crystal & symmetry & case & functional & remark & result & expt. \\
\hline
WNb₂Si₆ & C222 & on the lattice of V2WSi6 & DFT (PBEsol) & - & density of states within about 0.2 eV of the Fermi level 0.314 states/eV per atom & - \\
Au₃FrS₂ & P3̄m1 & - & HSE06 hybrid DFT & - & calculated smallest direct gap 3.225 eV & - \\
PdTi₅ & Cmmm & +3% uniaxial strain along [100], other dimensions held & r2SCAN meta-GGA & - & density of states within about 0.2 eV of the Fermi level 1.363 states/eV per atom; energy relative to the unstrained cell 8.981 meV/atom; uniaxial stress, positive in tension 5.416 GPa & - \\
Ta2Nb2Pt & Cm & +3.6% uniaxial strain along [010] & HSE06 hybrid DFT & - & calculated band gap 0.00 eV & - \\
CuSrF₄ & I4/mcm & - & DFT (PBEsol) & - & volume 14.0 Å³/atom & volume = 14.16 Å³/atom (diffraction) \\
ordered Sn₀.₁Si₀.₉ & Imm2 & - & HLE16 & - & hole mass (harmonic mean over directions) 0.320 m_e & - \\
ordered Cd₀.₄Zn₀.₆Se₀.₆Te₀.₄ & R3m & +1% biaxial strain in the (11-20) plane & Stillinger-Weber (force field) & - & energy relative to the unstrained cell 1.711 meV/atom; mean in-plane stress, positive in tension 1.013 GPa & - \\
BiAg₂AsO₆ & C2 & - & r2SCAN meta-GGA & - & lowest optical phonon at the zone centre (negative if imaginary) 63.85 cm⁻¹ & - \\
ordered Cd₀.₅Zn₀.₅Se₀.₂₅Te₀.₇₅ & R3m & - & DFT (PBEsol) & - & elastic Debye temperature 194.2 K & - \\
ZnWTa₂ & P4/mmm & - & r2SCAN meta-GGA & - & lattice constant a 3.277 Å; lattice constant c 6.103 Å; density 15.48 g/cm³; mean distance to the nearest neighbour 2.773 Å; mean distance from Ta to its 14 nearest neighbours 2.958 Å & - \\
ZnCuYLa & F4̄3m & - & r2SCAN meta-GGA & - & density of states within about 0.2 eV of the Fermi level 0.743 states/eV per atom; mean Fermi velocity 4.070 10⁵ m/s; Drude plasma energy (mean over directions) 4.092 eV; resistivity times mean free path, ρλ (mean over directions) 14.72 10⁻¹⁶ Ω m² & - \\
Hf2TaNbN4 & P3m1 & - & AM05 & - & calculated band gap 0.00 eV & - \\
delafossite copper indium oxide & - & -0.5% uniaxial strain along [0001] & DFT (PBEsol) & without LO-TO splitting & highest zone-center phonon 667 cm-1 & unstrained CuInO2 (3-layer polytype, R-3m): highest zone-centre phonon = 678 cm⁻¹ (powder, Raman) \\
ordered CaMg₁.₅Cd₀.₅Sb₂ & Cm & - & DFT-LDA & - & formation energy -0.70 eV/atom & - \\
InGaZnO4 & R3m & - & DSH & - & calculated smallest direct gap 4.109 eV & InGaZnO4 (R-3m): band gap = 3.27 eV (powder, optical gap) \\
InAgAuCa & F4̄3m & - & MS1 & - & density of states within about 0.2 eV of the Fermi level 0.380 states/eV per atom; mean Fermi velocity 9.293 10⁵ m/s & - \\